DFT results

[DFT-r2SCAN] SnSi11 in P-4m2, +3% equibiaxial strain in (001), other strain components zero (remark: without LO-TO splitting): highest phonon wavenumber at q = 0 (without LO–TO splitting) = 475 cm-1
[MACE-MPA-0+D3(BJ) (machine-learned potential)] BaYbPI in R3m (remark: without LO-TO splitting): highest phonon wavenumber at q = 0 (without LO–TO splitting) = 232 cm-1
[DFT-PBEsol] zincblende HgSe (remark: without LO-TO splitting): highest phonon wavenumber at q = 0 (without LO–TO splitting) = 125 cm-1; vs experiment: highest zone-centre phonon = 133 cm⁻¹ (90 K, Raman scattering)
[SevenNet-l3i5 (machine-learned potential)] ZnHfF6 in Fm-3m (remark: without LO-TO splitting): highest phonon wavenumber at q = 0 (without LO–TO splitting) = 655 cm-1